Computed values

orthorhombic CuBSSe (space group #24) was studied in DFT (PBEsol) (remark: doubtful: two programs disagree under PBEsol), where its average electron effective mass equals 0.39 m0.
rhombohedral CsRb₂BiF₆ (space group #146) (+0.5% biaxial strain in the (0001) plane) was studied in DFT (r2SCAN), where its static εr equals 6.4.
hexagonal Li₂Te (space group #194) was studied in SG4, where its mean atomic volume equals 22.3 Å³/atom. Measurements on Li2Te (Fm-3m) find a volume of 22.93 Å³/atom (diffraction).
Within DFT (r2SCAN), tetragonal Ir₄PdPt₃ (space group #139) (on the lattice of Co4PdPt3) is found to have a min. optical phonon freq. at Γ (imag. as negative) of 96.26 cm^-1.
Within DFT (r2SCAN), LaCo2SnSi (space group I4mm) (on the lattice of LaCo2SiGe) is found to have a mean nearest-neighbour distance of 2.432 Å and a mean distance between the tin site and the 4 closest atoms of 2.462 Å.
trigonal KNaPH (space group #156) was studied in DFT (LDA) (remark: doubtful), where its average high-frequency dielectric constant equals 5.126 and its directionally averaged long-wavelength refractive index equals 2.264.
Within LDA (VWN), orthorhombic TaIr₅ (space group #65) (+0.75% biaxial strain in the (001) plane) is found to have a density of states within about 0.2 eV of the Fermi energy of 0.631 states/eV per atom.
SiGe (space group Amm2) was studied in hybrid DFT (HSE06), where its mean atomic volume equals 21.4 Å³/atom.
tetragonal Rb₂KTeH (space group #123) was studied in vdW-DF2, where its mean atomic volume equals 35.3 Å³/atom.
cubic MgHfNiZn (space group #216) was studied in DFT (PBEsol), where its calculated electronic band gap equals 0.00 eV.
Within DFT (r2SCAN), tetragonal CaMgBi (space group #139) is found to have a mean atomic volume of 28.2 Å³/atom.
trigonal In₂GaN₂As (space group #156) was studied in TASK, where its calculated electronic band gap equals 0.00 eV.
monoclinic K₂NaTlI₄ (space group #10) was studied in PET-OMat-S (machine-learned potential), where its mean atomic volume equals 43.4 Å³/atom.
Within DFT (r2SCAN), orthorhombic Sc₂Ni₂Ge (space group #71) (+1% biaxial strain in the (010) plane) is found to have an a of 4.052 Å, a b-axis lattice constant of 5.000 Å, a c lattice constant of 7.821 Å, a density of 5.867 g/cc, a mean nearest-neighbour distance of 2.508 Å and a shortest Ni nearest-neighbour distance of 2.359 Å.
Within DFT (r2SCAN), trigonal HfSn₂O₆ (space group #162) (+2.4% uniaxial strain along [0001]) is found to have an average lateral strain of -0.664 %.
triclinic Pt₁₀PbGe (space group #2) was studied in DFT (PBEsol), where its min. optical phonon freq. at Γ (imag. as negative) equals 46.35 cm^-1.